First-principles data

Formula & Symmetry & Case & Theory & Atomic volume [Å³/atom] & lab value \\
\hline
tetragonal Mn7GaN2 & P4/mmm, tetragonal & - & r²SCAN & 12 & - \\
monoclinic Y12In11GaS36 & Pm, monoclinic & - & HSE06+D3 & 26 & - \\
orthorhombic Mg2Pt5Ge & Cmmm, orthorhombic & - & r²SCAN & 15 & - \\
cubic NbSi & Fm-3m, cubic & without spin polarization & r²SCAN & 17 & - \\
orthorhombic Ni2FeO2(BO3) & Pbam, orthorhombic & - & r2SCAN+U & 9 & volume 9.38 Å³/atom (diffraction) \\
hexagonal Hf4C3Sb & P6_3/mmc, hexagonal & - & r²SCAN & 15 & - \\
rhombohedral SrZr(BO3)2 & R-3, rhombohedral & - & r2SCAN+rVV10 & 12 & - \\
triclinic Cu7InCr8O32 & P-1, triclinic & - & r2SCANh & 12 & - \\
AgCuGa2Al8S16 & I-4m2 & - & HSE06 & 21 & - \\
AuTa11N12 & R32 & - & r²SCAN & 11 & - \\
tetragonal V5S4 & I4/m, tetragonal & - & GGA-PBEsol & 14 & volume 14.47 Å³/atom (diffraction) \\
triclinic Sr4Mg3CdCo4(PO4)8 & P1, triclinic & - & r2SCAN+U & 12 & - \\
tetragonal Rh2ZrGa & I4/mmm, tetragonal & - & r²SCAN & 16 & - \\
triclinic Mg15CdTa8N24 & P1, triclinic & - & r2SCANh & 13 & - \\
Mg2Au & Pnma & - & r²SCAN & 19 & volume 19.01 Å³/atom (diffraction) \\
monoclinic Y3BiSe2 & C2/m, monoclinic & - & r²SCAN & 26 & - \\
monoclinic Cu16Mg8Ge7IrTe32 & C2, monoclinic & - & r2SCAN+rVV10 & 28 & - \\
LaTe3 & Cmcm & - & vdW-DF-cx & 31 & - \\
Hf2TaN4 & Fd-3m & - & r²SCAN & 13 & - \\
trigonal Ge3SeS2 & P3m1, trigonal & - & rev-vdW-DF2 & 21 & - \\
cubic Zr2TcCu & Fm-3m, cubic & - & r²SCAN & 18 & - \\
monoclinic Rh16Pt7Ge & Cm, monoclinic & - & r²SCAN & 14 & - \\
triclinic OsMo7Se16 & P1, triclinic & - & r2SCAN+rVV10 & 21 & - \\
triclinic Hg7Cd8OsTe8Se8 & P1, triclinic & - & r2SCAN+rVV10 & 31 & - \\